Formula  Symmetry  experiment  Theory  Remark  Result
MgGeN2  R3m  -  PBE+D3  -  C33 282.1 GPa; C44 44.24 GPa
CsNaAu2  P4/mmm  -  PBE  -  C33 46.11 GPa; C44 7.77 GPa
rutile-type iridium(IV) oxide  -  -  LDA  -  C33 728.9 GPa; C44 116.4 GPa
trigonal elemental selenium  P3121  C33 = 83.6 GPa (single crystal), C44 = 14.9 GPa (hexagonal, single crystal, 300 K), Poisson's ratio = 0.27, longitudinal speed of sound = 3350 m/s (293 K), Debye temperature = 150 K (hexagonal, low-temperature value); Se (amorphous): transverse speed of sound = 0.96 km/s (290 K)  PBEsol  doubtful: it relaxed to a cell whose proportions differ from the given one's by over 8%  C33 98.01 GPa; C44 43.72 GPa; VRH Poisson's ratio 0.231; polycrystalline P-wave velocity 3.462 km/s; polycrystalline shear wave velocity 2.049 km/s; elastic Debye temperature θD 232.8 K
wurtzite ZnTe  P63mc  -  LDA  -  C33 109.1 GPa; C44 21.16 GPa
gallium(III) phosphate  I-4  -  BLYP  -  C33 57.06 GPa; C44 22.87 GPa; VRH Poisson's ratio 0.197; polycrystalline P-wave velocity 4.430 km/s; polycrystalline shear wave velocity 2.721 km/s; elastic Debye temperature θD 353.1 K
Li3SbTe3S  R3m  -  PBEsol  -  C33 12.78 GPa; C44 5.51 GPa
hcp elemental sodium  -  -  PBEsol  -  C33 15.97 GPa; C44 2.26 GPa